| Compound | Space group | Case | Functional | Volume [A^3/atom] | experiment |
|---|---|---|---|---|---|
| NbRu2Al | Fm-3m | at 1.5 GPa | r²SCAN | 14.5 | NbRu2Al (Fm-3m) at ambient pressure: volume 14.43 Å³/atom (diffraction) |
| HfZrN₂ | No. 12 | C2/m ordering, 58% unlike pairs | SevenNet-l3i5 (machine-learned potential) | 12.0 | - |
| ZnV₂O₆ | No. 5 | +1.5% uniaxial deformation along [001] | GGA-PBEsol | 13.3 | unstrained ZnV2O6 (C2): volume 11.07 Å³/atom (diffraction) |
| WMoSe₄ | No. 187 | - | DFT-LDA | 19.4 | - |
| α-cristobalite GeO₂ | - | +1% uniaxial deformation along [110] | WC | 15.1 | unstrained GeO2 (P42/mnm): volume 9.26 Å³/atom (diffraction) |
| Ruddlesden-Popper Sr₂SnO₄ | No. 139 | +0.5% equibiaxial strain in (001) | GGA-PBEsol | 14.9 | - |
| MnVP₂ | No. 164 | - | MACE-MPA-0 (machine-learned potential) | 12.7 | - |
| Sc6InN7 | R-3m | +2.25% uniaxial strain along [11-20] | GGA-PBE | 11.9 | - |